Computed values

As measured, Bi2Fe4O9 (Pbam) has a = 7.905, b = 8.428, c = 6.005 Å (diffraction, on the paper's own axes). HSEsol predicts that Bi2Fe4O9 (Pbam) has a lattice parameter along the a axis of 7.943 Å, a lattice parameter b of 8.373 Å and a lattice parameter c of 5.970 Å.

When RbCl (Fm-3m) is measured, the zone-centre LO phonon is 173 cm⁻¹ (infrared reflectivity oscillator fit). r2SCAN+D4 gives rock-salt RbCl a maximum phonon frequency at Γ with the non-analytical term correction of 175 cm^-1 and a LO(Γ) frequency of 175 cm^-1.

In the lab, HgTe (F-43m) shows a = 6.46 Å (coloradoite, cubic). MS2 gives zinc-blende HgTe a lattice parameter along the a axis of 6.498 Å.

In experiments on Tl6SI4 (P4/mnc), the formation enthalpy is -595.1 kJ/mol (298 K, EMF). r2SCAN+D4 gives Tl₆SI₄ (P4/mnc, no. 128) an enthalpy of formation of -0.68 eV/atom.

As measured, Y3Al5O12 (Ia-3d) has a = 12.01 Å. optB86b-vdW predicts that YAG (Y₃Al₅O₁₂) has a lattice parameter along the a axis of 12.045 Å.

Measurements on Cu2Sb (P4/nmm) find a = 4, c = 6.1 Å (Cu2Sb type). r2SCAN+D3 predicts that Cu₂Sb (P4/nmm, no. 129) has a lattice parameter along the a axis of 3.959 Å and a lattice parameter c of 6.023 Å.

When Sn3N4 (Fd-3m) is measured, the shear modulus is 64 GPa (γ, spinel, nanoindentation). rev-vdW-DF2 predicts that spinel Sn₃N₄ has a G_iso of 95.3 GPa, an isotropic Young's modulus of 240 GPa, an isotropic Poisson's ratio of 0.258, an elastic stiffness coefficient c11 of 249 GPa, an elastic stiffness coefficient c12 of 123 GPa and an elastic stiffness coefficient c13 of 123 GPa.

PBEsol gives 1T-ZrS2 (P-3m1) an average volume per atom of 22.4 Å^3/atom.

In the lab, OsO2 (P42/mnm) shows a = 4.51, c = 3.19 Å (tetragonal). BEEF-vdW gives OsO₂ (P4₂/mnm, no. 136) a lattice parameter along the a axis of 4.529 Å and a lattice parameter c of 3.226 Å.

As measured, RuO2 (Pa-3) has a = 4.859 Å (time-of-flight neutron powder diffraction). BEEF-vdW predicts that modified-fluorite RuO₂ has a lattice parameter along the a axis of 4.901 Å.

In the lab, ZnO (P63mc) shows a refractive index of 2.029 (wurtzite, 300 K, one of two principal indices) and a size of the birefringence of 0.016 (zincite, at 589 nm, uniaxial positive). HSE06 gives wurtzite ZnO (remark: of the electrons alone, at long wavelengths) a refraction index of 1.93 and an optical birefringence of 0.0149.

MS2 gives K₃Ta₂AsSe₁₁ (Cc, no. 9) a lattice parameter along the a axis of 14.958 Å, a lattice parameter b of 13.229 Å, a lattice parameter c of 9.977 Å and an angle between the a and c axes of 99.41 deg.

HSE06+D3 gives B2 HfCo (Pm-3m, no. 221) a spin moment per Hf atom of 0.29 μB and a spin moment per Co atom of 1.69 μB.

revTPSS predicts that Nb2CAs MAX phase (P63/mmc) has a G_iso of 129 GPa, an isotropic Young's modulus of 323 GPa, an isotropic Poisson's ratio of 0.253, an elastic stiffness coefficient c11 of 348 GPa, an elastic stiffness coefficient c12 of 114 GPa and an elastic stiffness coefficient c13 of 173 GPa.

In experiments on Fe4Al13 (C2/m), a = 15.495, b = 8.084, c = 12.491 Å (monoclinic, powder XRD, on the paper's own axes). r2SCAN+D3 predicts that θ-Fe₄Al₁₃ (C2/m, no. 12) has a lattice parameter along the a axis of 15.264 Å, a lattice parameter b of 7.967 Å, a lattice parameter c of 12.286 Å and an angle between the a and c axes of 107.74 deg.

As measured, ZrSi (Pnma) has a formation enthalpy of -37 kcal/mol (FeB type, 298 K). LDA predicts that α-ZrSi (Pnma) has an enthalpy of formation of -1.02 eV/atom.

When LaIn3 (Pm-3m) is measured, a = 4.732 Å. r2SCAN+D3 predicts that LaIn₃ (Pm-3m, no. 221) has a lattice parameter along the a axis of 4.735 Å.

In the lab, CrN (Fm-3m) shows a bulk modulus of 257 GPa (powder, 300 K, synchrotron X-ray diffraction in a large-volume press). revPBE+D3 predicts that B1 CrN has a bulk modulus B of 263 GPa.

r2SCANh gives SrIn₂As₂ (P6₃/mmc, no. 194) a computed energy gap of 0.42 eV.

As measured, RbC8 (Fddd) has a formation enthalpy of -47.8 kJ/mol. vdW-DF3-opt2 gives RbC₈ (Fddd, no. 70) an enthalpy of formation of -0.05 eV/atom.

In experiments on CePt (Cmcm), a = 3.884, b = 10.845, c = 4.516 Å (diffraction, on the paper's own axes). r2SCANh gives CePt (Cmcm) a lattice parameter along the a axis of 3.925 Å, a lattice parameter b of 11.224 Å and a lattice parameter c of 4.448 Å.

rVV10 gives bcc Cr (remark: in its own antiferromagnetic order) a total magnetic moment per atom of 0.00 μB per atom.

revTPSS gives Cs₂KMnF₆ (Fm-3m, no. 225) an enthalpy of formation of -2.70 eV/atom.

HSE06 predicts that Mg2GeSe4 (Pnma) has an average volume per atom of 24.0 Å^3/atom.